BiSbO2Te2 (No. 65) / GGA-PBE / density of states within about 0.2 eV of the Fermi level: 0.363 states/eV per atom
ordered CdSe0.5Te0.5 (No. 160), +2% isotropic strain within the (0001) plane / HSE06@PBE / calculated band gap: 0.8 eV
Li6MgCl8 (Fm-3m), -1.5% biaxial strain in the (110) plane / LDA / energy relative to the unstrained cell: 2.301 meV/atom / mean in-plane stress, positive in tension: -1.218 GPa
ordered Hg0.5Zn0.5S0.5Te0.5 (No. 156), 4.5 GPa / SevenNet-0 (machine-learned potential) / lowest optical phonon at the zone centre (negative if imaginary): 22.92 cm⁻¹
B1 aluminium nitride / GGA-PBEsol / volume: 8 Å³/atom; vs experiment: AlN (P63mc): volume = 10.43 Å³/atom (diffraction)
hexagonal nickel sulphide, under +2.4% shear between [11-20] and [1-100] / GGA-PBE / density of states within about 0.2 eV of the Fermi level: 0.660 states/eV per atom / mean Fermi velocity: 3.282 10⁵ m/s / energy relative to the unstrained cell: 0.413 meV/atom / shear stress: 0.461 GPa
Al2Nb (No. 225) / GGA-PBE / energy of formation: 0.4 eV/atom
Ti2PbSrO6 (No. 123) / GW (G0W0 from PBE) / calculated smallest direct gap: 3.207 eV